1. YHfN₂ (R3̄m, No. 166): PBEsol magnetic moment per atom 0.0 Bohr magnetons per atom
2. Sc4SiTe3 (P2/c), (121) surface: r2SCAN surface energy σ 0.5 J/m2
3. Rb2WO4 (C2/m): r2SCAN V/N 20 Å³/atom; vs experiment: volume 20.38 Å³/atom (diffraction)
4. ThFeAl4 (Cmcm), double counting: fixed, kelvin: 600, wavelength: 633: r2SCAN+DMFT at 600 K with a fixed double counting, paramagnetic, from the conductivity under 0.5 eV plasma energy from the DMFT conductivity integrated up to 0.5 eV 4.33 eV
5. RbYZnS₃ (Cmcm, No. 63): r2SCAN+rVV10 crystallographic density Dx 3.69 g/cm3, energy relative to the most stable decomposition products 8 meV per atom, crystal binding energy relative to isolated atoms 4.45 eV per atom
6. Li₂NiSn₂ (I4₁/amd, No. 141): r2SCAN magnetic moment per atom 0.0 Bohr magnetons per atom
7. Ir2Zn2B (Cmcm): r2SCAN formation energy -0.3 eV per atom
8. Ti3Zn2N (P4132), (110) surface: r2SCAN+rVV10 surface energy σ 2.4 J/m2
9. Fe2TiAl (Fm-3m): r2SCAN formation energy -0.3 eV per atom
10. ScTiO (P4/nmm), no spin: r2SCAN V/N 13 Å³/atom
11. YZr₂P₃ (Immm, No. 71): r2SCAN crystallographic density Dx 5.11 g/cm3, crystal binding energy relative to isolated atoms 5.89 eV per atom, D(EF) 0.345 per eV per atom
12. Ag16Hg7TiSn8Se32 (Cm): r2SCAN+rVV10 V/N 27 Å³/atom
13. Ag₂HgSnSe₂S₂ (C2, No. 5): r2SCAN+rVV10 calculated band gap Eg 0.2 eV
14. Cd₁₁V(CN₂)₁₂ (C2/m, No. 12), (331̄) slab: r2SCAN surface energy σ 0.4 J/m2
15. Lu₂O₃ (lutetium(III) oxide) (Ia3̄, No. 206): HSE06 calculated minimum direct energy gap 5.32 eV, calculated energy gap including spin-orbit interaction 5.28 eV, crystallographic density Dx 9.42 g/cm3, energy relative to the most stable decomposition products -650 meV per atom; vs experiment: band gap 5.79 eV (optical spectra), band gap 5.5 eV, density 9.42 g/cm³ (bcc)
16. Ba₂GeS₄ (Pnma, No. 62): r2SCAN crystallographic density Dx 4.10 g/cm3, energy relative to the most stable decomposition products 18 meV per atom, crystal binding energy relative to isolated atoms 4.52 eV per atom; vs experiment: density 4.19 g/cm³ (orthorhombic, calculated from X-ray cell)
17. NiPTe₃ (C2/m, No. 12): r2SCAN+rVV10 formation energy 0.0 eV per atom
18. AgBiS₂ (silver bismuth sulphide) (Pnma, No. 62), (100) slab: r2SCAN+rVV10 surface energy σ 0.5 J/m2
19. FeCo₅Al₄ (P4/mmm, No. 123): r2SCAN maximum local magnetic moment 3.04 Bohr magnetons, μ_0M_s 0.58 T, Fermi-level spin polarization magnitude 51 %, E(lowest non-FM order) − E(FM) 7 meV per magnetic atom
20. YZnAsO (P4/nmm): HSE06+D3 calculated band gap Eg 1.8 eV; vs experiment: band gap 1.9 eV (optical)
21. Ca₂₄MnRu₅O₃₆ (P3̄, No. 147): r2SCAN magnetic moment per atom 0.0 Bohr magnetons per atom
22. Y12Pd5In (Immm), (111) surface: r2SCAN work function φ 3.3 eV
23. Li₃V₅O₈ (R3̄m, No. 166): r2SCAN elongation of the Wulff shape 1.017, degree of flatness of the equilibrium particle shape 1, relative area of the most exposed facet family in the Wulff construction 99 %, average surface energy γ_avg of the Wulff particle 1.19 J/m2, formation energy of a 5-nanometer particle -2.399 eV per atom, sphericity of the Wulff shape 0.81
24. Cu2PS4 (I-4): r2SCAN magnetic moment per atom 0.1 Bohr magnetons per atom
25. Ti₂VO₄ (C2/c, No. 15), element: V: PBEsol+U+V (U and V by linear response) largest magnetic moment on any atom calculated with PBEsol+U+V 2.23 Bohr magnetons
26. K2AlF5 (P4/mmm): r2SCAN V/N 16 Å³/atom; vs experiment: volume 16.45 Å³/atom (diffraction)
27. Bi₃SbTe₆ (P2₁/m, No. 11): r2SCAN formation energy -0.2 eV per atom
28. tetragonal dichromium boride, (211) slab: the study of adsorption in HSE06 (starting from r2SCAN's structures) HSE06 adsorption energy of O -1.76 eV, HSE06 adsorption energy of N -2.15 eV, difference in adsorption energies (N minus O) at the HSE06 level -0.392 eV
29. Al₁₅Ge₁₆VO₄₈ (P312, No. 149): r2SCAN incompressibility 145 GPa
30. YCBr (C2/m, No. 12): rev-vdW-DF2 formation energy -1.2 eV per atom
31. CaSc₂Se₄ (Fd3̄m, No. 227), Hᵢ defect: r2SCAN+rVV10, against HSE06's band edges donor transition level below the conduction band minimum 0.81 eV, acceptor CTL w.r.t. VBM 1.80 eV, trap depth of the deepest defect level, relative to the nearest band edge 0.81 eV
32. Ta₂Cu (I4/mmm, No. 139), (103) slab: the study of adsorption in HSE06+D4 (starting from r2SCAN's structures) HSE06-D4 Ead of O -3.331 eV